At the GFN1-xTB (tight binding) level, SiGe [P-3m1] shows a modulus of rigidity (Hill average) of 37.69 GPa, a VRH-averaged elastic modulus E of 97.42 GPa, a C<sub>11</sub> of 136.2 GPa, a C<sub>12</sub> of 56.50 GPa, a C<sub>13</sub> of 41.42 GPa and a C<sub>33</sub> of 152.8 GPa. According to PBE+D3, ZnSnO2 [P4mm] (remark: doubtful: the cell is unstable against strain in DFT) has a modulus of rigidity (Hill average) of 11.26 GPa, a VRH-averaged elastic modulus E of 31.20 GPa, a C<sub>11</sub> of 99.14 GPa, a C<sub>12</sub> of 91.54 GPa, a C<sub>13</sub> of 23.95 GPa and a C<sub>33</sub> of 35.30 GPa. According to PET-OMAD-S (machine-learned potential), indium monoselenide [Pnnm] (at the lattice parameters of InS) has a modulus of rigidity (Hill average) of 18.59 GPa, a VRH-averaged elastic modulus E of 50.23 GPa, a maximum zone-centre vibrational frequency of the computational cell of 243.0 cm-1, a ν<sub>VRH</sub> of 0.351, a polycrystalline longitudinal sound velocity of 3.406 km/s and a transverse sound velocity v<sub>t</sub> of the polycrystalline aggregate of 1.632 km/s. At the SevenNet-l3i5 (machine-learned potential) level, Cu<sub>3</sub>ZnO<sub>4</sub> [Pm-3m] shows a modulus of rigidity (Hill average) of 48.27 GPa, a VRH-averaged elastic modulus E of 132.2 GPa, a C<sub>11</sub> of 207.5 GPa, a C<sub>12</sub> of 148.5 GPa and a C<sub>44</sub> of 67.14 GPa. According to PET-OMat-S (machine-learned potential), MgCuSe<sub>2</sub> [Pmn2<sub>1</sub>] has a modulus of rigidity (Hill average) of 6.75 GPa and a VRH-averaged elastic modulus E of 19.41 GPa. At the PET-OMat-S (machine-learned potential) level, Cd<sub>5</sub>MgS<sub>2</sub>Se<sub>4</sub> [P3m1] shows a modulus of rigidity (Hill average) of 16.01 GPa, a VRH-averaged elastic modulus E of 43.12 GPa, a C<sub>11</sub> of 68.93 GPa, a C<sub>12</sub> of 38.61 GPa, a C<sub>13</sub> of 32.44 GPa and a C<sub>33</sub> of 77.45 GPa. At the MACE-MPA-0 (machine-learned potential) level, Cu2InGaO4 [P-3m1] shows a modulus of rigidity (Hill average) of 43.82 GPa, a VRH-averaged elastic modulus E of 118.1 GPa, a C<sub>11</sub> of 176.9 GPa, a C<sub>12</sub> of 83.61 GPa, a C<sub>13</sub> of 87.23 GPa and a C<sub>33</sub> of 336.9 GPa. In the lab, SrTiO3 (Pm-3m) shows a shear modulus of 116.8 GPa, a Young's modulus of 285 GPa, a C11 of 318.1 GPa (cubic, single crystal), a C12 of 102.5 GPa (cubic perovskite, single crystal, 295 K) and a C44 of 124 GPa (cubic perovskite, 298 K). According to DFT (LDA), cubic SrTiO3 [Pm-3m] has a modulus of rigidity (Hill average) of 124.7 GPa, a VRH-averaged elastic modulus E of 310.0 GPa, a C<sub>11</sub> of 381.9 GPa, a C<sub>12</sub> of 111.0 GPa and a C<sub>44</sub> of 118.0 GPa.